Calculations on hexagonal Al2GaY3Li3 (P-62m) with PBE yield a net spin moment of 0.00 μ_B/atom.
With r²SCAN+rVV10, we obtain for orthorhombic rubidium lead trichloride (Pnma) an average volume per atom of 32.4 Å³/atom.
With r²SCAN+rVV10, we obtain for trigonal TiLa2Rb2S6 (P-31m) a calculated direct gap Eg^dir of 1.82 eV.
Calculations on HfVF6 (Fm-3m) with HSE06 yield an average volume per atom of 17.0 Å³/atom. In the lab, it shows a volume of 16.25 Å³/atom (diffraction).
With HSE06, we obtain for β-manganese(II) pyrovanadate a largest atomic magnetic moment of 4.19 μ_B, a μ_0M_s of 0.00 T and an energy advantage of parallel spin alignment over the best alternative arrangement of -4 meV per magnetic atom. When Mn2V2O7 (alpha, triclinic, P-1) is measured, the ordered moment is 5.19 μB (single crystal, for Mn, 4 K, single-crystal neutron diffraction refinement).
With r²SCAN+rVV10, we obtain for orthorhombic U3RaRb4O12 (Fmm2) (nonmagnetic calculation) an average volume per atom of 19.4 Å³/atom.
Calculations on rhombohedral Ir2Y3 (R-3) with r2SCAN yield a formation energy of -0.82 eV atom⁻¹.
With rev-vdW-DF2, we obtain for rhombohedral SnCuF3 (R3m) a volumetric mass density of 5.40 g/cc and a decomposition energy ΔEd (compound minus competing phases) of 216 meV atom⁻¹.